Calculated properties

BN (F-43m) was studied in HSE06+D3, where its bulk modulus B equals 413 GPa. When BN (F-43m) is measured, the bulk modulus is 370 GPa (cubic). Cd4P2I3 (Pbca) was studied in PBE0, where its theoretical smallest valence-to-conduction band separation at the same k-point equals 2.97 eV. monoclinic BaGa4Se7 (Pc, #7) was studied in optB86b-vdW, where its theoretical electronic band gap equals 1.5 eV. In the lab, it shows a band gap of 2.73 eV. geikielite (MgTiO3) (on the r2SCAN structure) was studied in r²SCAN0, where its theoretical smallest valence-to-conduction band separation at the same k-point equals 6.41 eV. As measured, it has a band gap of 3.7 eV (geikielite). trigonal BaCu2GeS4 (P3_121, #152) was studied in HSE06 hybrid DFT, where its formation energy per atom equals -1.0 eV atom⁻¹. Within DFT (PBEsol), orthorhombic Cs2MgSn3Se8 (P2_12_12_1, #19) is found to have a formation energy per atom of -0.7 eV atom⁻¹. cubic CoSe2 (Pa-3) was studied in r²SCAN+D4, where its a-axis length equals 5.855 angstrom. Measurements on it find a = 5.859 Å. Within r²SCANh, half-Heusler TiCoSb (F-43m) is found to have a bulk modulus B of 162 GPa. dolerophanite (Cu2O(SO4)) was studied in r²SCAN+D4 (remark: in its own antiferromagnetic order), where its net spin moment equals 0.0 μ_B/atom. Experiment gives CuS0.5O2.5 (alloy, C2/m) a saturation moment per atom of 0.0575 μB (along b, 1.5 K, neutron diffraction). B1 NaBr was studied in HSEsol, where its G_iso equals 12.8 GPa, its Young's modulus (isotropic average) equals 32.2 GPa, its effective isotropic Poisson ratio equals 0.256, its C11 equals 46.4 GPa, its C12 equals 9.8 GPa and its C13 equals 9.8 GPa. Experimentally, it has a shear modulus of 11.6 GPa, a Young's modulus of 29.26 GPa (NaCl structure, polycrystal, 298 K, Voigt-Reuss-Hill average of single-crystal constants, from single-crystal elastic constants), a Poisson's ratio of 0.26, a C11 of 38.7 GPa (rock-salt, single crystal, 293 K) and a C12 of 10.13 GPa (single crystal, 298 K). monoclinic Cs3Nb2AsSe11 (Cc, #9) was studied in optB86b-vdW, where its formation energy per atom equals -0.8 eV atom⁻¹. Within PBE+D3, orthorhombic Pb2(VO)3(SeO3)5 (Pnma, #62) (remark: D3 may have made this false) is found to have an atomic volume of 15 Å³ per atom. As measured, Pb2(VO)3(SeO3)5 (Pnma) has a volume of 14.74 Å³/atom (293 K, diffraction). trigonal MnBr2 (P-3m1, #164) was studied in PBE+D3 (remark: D3 may have made this false), where its a-axis length equals 3.805 angstrom and its lattice parameter c equals 6.215 angstrom. Experiment gives it a = 3.868 Å (CdI2 type). Within B3LYP, L12 Fe3Pt (Pm-3m) is found to have a formation energy per atom of -0.2 eV atom⁻¹. Within r²SCAN0, alpha-CsCl (Pm-3m) is found to have a theoretical electronic band gap of 7.7 eV. In the lab, it shows a band gap of 8.1 eV. Within vdW-DF2, rock-salt NaF (Fm-3m, #225) is found to have an a-axis length of 4.675 angstrom. Experiment gives it a = 4.64 Å (rock salt).